Computed values

When NbSe2Cl2 in #2 is calculated with HSE06, the theoretical minimum direct energy gap is 1.92 eV. We ran HSE06 on CuZn2AlSe4 in #82 and found that its theoretical minimum direct energy gap is 2.25 eV. When SrZrSe3 in Pnma is calculated with HSE06, the theoretical minimum direct energy gap is 0.76 eV. We ran HSE06 on lithium indate in #141 and found that its theoretical minimum direct energy gap is 4.11 eV. We ran HSE06 on calcium tantalum oxynitride in #26 and found that its theoretical minimum direct energy gap is 2.82 eV, its density is 7.23 g/cm3 and its E_hull (compound itself excluded from the hull) is 13 meV per atom. In experiments on CaTaO2N (orthorhombic perovskite, Pnma), the band gap is 2.4 eV (powder, diffuse reflectance). We ran HSE06 on Ga3AlP4 in #215 and found that its theoretical minimum direct energy gap is 2.33 eV, its theoretical E_g^SOC is 2.27 eV, its density is 3.66 g/cm3 and its E_hull (compound itself excluded from the hull) is 4 meV per atom. When PbPr2Se4 in #122 is calculated with HSE06 (remark: 4f levels left out), the theoretical minimum direct energy gap is 2.41 eV and the theoretical E_g^SOC is 2.05 eV. When CdZn3Se4 in I-42m is calculated with r2SCAN+rVV10, the theoretical minimum direct energy gap is 1.59 eV. When CdZn3Se4 (alloy, F-43m) is measured, the band gap is 2.46 eV (film, 15 K, photoluminescence).